Computed values

RbKCl2 (P4/mmm), (110) surface, 6.3 Å film; DFT-PBEsol; valence band maximum below the vacuum level: 6.0 eV
CdI2-type HfS2, freestanding sheet, 1 layer; DFT-PBE; valence band maximum below the vacuum level: 6.4 eV
rock-salt AgCl (110) surface (Fm-3m), 21.2 Å film; HSE06@PBE; valence band maximum below the vacuum level: 6.6 eV [observed: AgCl (Fm-3m): ionisation energy 7.55 eV (UPS)]
GeSb2Se2Te2 (R3m), freestanding sheet, 1 layer; DFT-r2SCAN (remark: doubtful); valence band maximum below the vacuum level: 5.3 eV
BN (F-43m), (110) surface, 5.1 Å film; DFT-PBE; valence band maximum below the vacuum level: 6.5 eV
In3GaAlSb5 (11-20) surface (R3m), 9.0 Å film; DFT-PBEsol; valence band maximum below the vacuum level: 4.6 eV
ordered GeTe0.75Se0.25, freestanding sheet; HSEsol; valence band maximum below the vacuum level: 4.6 eV
InGaAlP3 (P3m1), (11-20) surface, 7.9 Å film; WC; valence band maximum below the vacuum level: 5.5 eV
YB6 (111) surface (Pm-3m), 4.7 Å film; DFT-r2SCAN; valence band maximum below the vacuum level: 4.6 eV
ordered GaTe0.5Se0.5 (R3m), freestanding sheet, 1 layer; HSE06@PBE (remark: doubtful); valence band maximum below the vacuum level: 5.8 eV
NaCl-type LiH (110) surface, 5.7 Å film; DFT-PBE; valence band maximum below the vacuum level: 4.5 eV
GaAs, (110)-cut slab, about 8 Å thick, with P for the outermost As; DFT-PBE; valence band maximum below the vacuum level: 5.1 eV
ordered Ga0.75Al0.25N (010) surface (Cm), 4.8 Å film; WC; valence band maximum below the vacuum level: 5.5 eV
Cu2O (Pn-3m), (111) surface, 10.0 Å film; HSE03; valence band maximum below the vacuum level: 5.6 eV [observed: ionisation energy 5.54 eV (cuprite, simple cubic, (111) face, 300 K, photoemission with 6 eV laser light)]
monoclinic ZrO2 (001) surface (P21/c), 10.4 Å film; HSE06@PBE; valence band maximum below the vacuum level: 8.3 eV
Al2NP (11-20) surface (R3m), 3.4 Å film; DFT-r2SCAN; valence band maximum below the vacuum level: 6.1 eV